- Sc3MoHf3N8 in R-3m: MACE-MPA-0 (machine-learned potential) (remark: without LO-TO splitting) highest Γ-point phonon frequency 576 cm⁻¹
- BaMgTe2 in P4/mmm: PBEsol (remark: without LO-TO splitting) highest Γ-point phonon frequency 152 cm⁻¹
- As3B3InSb in P1: PET-OMat-S (machine-learned potential) (remark: without LO-TO splitting) highest Γ-point phonon frequency 621 cm⁻¹
- Ce2CuGa3Pd4 in P-4m2: PET-OMat-S (machine-learned potential) (remark: without LO-TO splitting) highest Γ-point phonon frequency 234 cm⁻¹
- Ta4Ti5V in P4/mmm: MACE-MPA-0 (machine-learned potential) (remark: without LO-TO splitting) highest Γ-point phonon frequency 228 cm⁻¹
- BGa5P4Sb2 in Pmm2: PET-OMat-S (machine-learned potential) (remark: without LO-TO splitting) highest Γ-point phonon frequency 607 cm⁻¹
- Ni7Zn3 in C2/m: MACE-MPA-0 (machine-learned potential) (remark: without LO-TO splitting) highest Γ-point phonon frequency 253 cm⁻¹
- CaGeLaSn in Amm2: HSE06 (remark: without LO-TO splitting) highest Γ-point phonon frequency 189 cm⁻¹
- CoGeIrSc in F-43m: PET-OMat-S (machine-learned potential) (remark: without LO-TO splitting) highest Γ-point phonon frequency 276 cm⁻¹
- W7Ni in Im-3m: HSE06 (remark: without LO-TO splitting) highest Γ-point phonon frequency 229 cm⁻¹
- CoCu2GaSe4 in I-42m: MACE-MPA-0 (machine-learned potential) (remark: without LO-TO splitting) highest Γ-point phonon frequency 220 cm⁻¹
- Ga2Hf3 in P4/mbm: PET-OMat-S (machine-learned potential) (remark: without LO-TO splitting) highest Γ-point phonon frequency 244 cm⁻¹
- C8H12N4 in P-1, at 0.5 GPa: PET-OMAD-S+D3(BJ) (machine-learned potential) (remark: without LO-TO splitting) highest Γ-point phonon frequency 3073 cm⁻¹
- Pd3Pt3V2 in Fmmm: PBEsol (remark: without LO-TO splitting) highest Γ-point phonon frequency 244 cm⁻¹
- MnNiCu5 in Cm: PET-OMat-S (machine-learned potential) (remark: not the ground state; without LO-TO splitting) highest Γ-point phonon frequency 261 cm⁻¹
- NiSb2W in P6_3/mmc: HSE12s (remark: without LO-TO splitting) highest Γ-point phonon frequency 232 cm⁻¹
- MoZn4Cd2 in I4/mmm: HSE06 (remark: without LO-TO splitting) highest Γ-point phonon frequency 223 cm⁻¹
- AgPd2Zr in P6_3/mmc: PBEsol (remark: without LO-TO splitting) highest Γ-point phonon frequency 221 cm⁻¹
- C4F6 in R-3m, under biaxial strain of +2% in the (0001) plane: PBEsol+D3(BJ) (remark: without LO-TO splitting) highest Γ-point phonon frequency 2340 cm⁻¹
- Ir4CuPt3 in Fmm2: PET-OMat-S (machine-learned potential) (remark: without LO-TO splitting) highest Γ-point phonon frequency 201 cm⁻¹
- ZrNi3Ge2Si2 in Pm: PBEsol (remark: without LO-TO splitting) highest Γ-point phonon frequency 403 cm⁻¹
- Ag5NiPt4 in Pmmm: MACE-MPA-0 (machine-learned potential) (remark: without LO-TO splitting) highest Γ-point phonon frequency 189 cm⁻¹
- alpha-Na2O4U, +4.5% shear, axes [100] and [010]: r2SCAN (remark: without LO-TO splitting) highest Γ-point phonon frequency 762 cm⁻¹
- BaCu2Pt3 in P6/mmm: HSE06 (remark: without LO-TO splitting) highest Γ-point phonon frequency 238 cm⁻¹
- cubic double perovskite Ba2NbO6Y, under biaxial strain of +1.6% in the (001) plane: PET-OMAD-S (machine-learned potential) (remark: without LO-TO splitting) highest Γ-point phonon frequency 769 cm⁻¹; vs experimental value: unstrained Ba2NbO6Y (Fm-3m): highest zone-centre phonon 806 cm⁻¹ (powder, Raman)
- BaIrRhSn2 in P4/nmm: SevenNet-l3i5 (machine-learned potential) (remark: without LO-TO splitting) highest Γ-point phonon frequency 156 cm⁻¹
- PbRh2S6 in P-31m: SevenNet-l3i5 (machine-learned potential) (remark: doubtful: it relaxed to a cell whose proportions differ from the given one's by over 8%; without LO-TO splitting) highest Γ-point phonon frequency 334 cm⁻¹
- Fe3MoNb2 in R-3m: SevenNet-0 (machine-learned potential) (remark: without LO-TO splitting) highest Γ-point phonon frequency 298 cm⁻¹
- In2La2OY2 in I4/mmm: SevenNet-l3i5 (machine-learned potential) (remark: without LO-TO splitting) highest Γ-point phonon frequency 222 cm⁻¹
- KPSr in P4/nmm: PBEsol (remark: without LO-TO splitting) highest Γ-point phonon frequency 212 cm⁻¹
- Ag2Hg5V in I4/mmm: PET-OMat-S (machine-learned potential) (remark: without LO-TO splitting) highest Γ-point phonon frequency 113 cm⁻¹
- F2NpO2 in R-3m: rVV10 (remark: without LO-TO splitting) highest Γ-point phonon frequency 914 cm⁻¹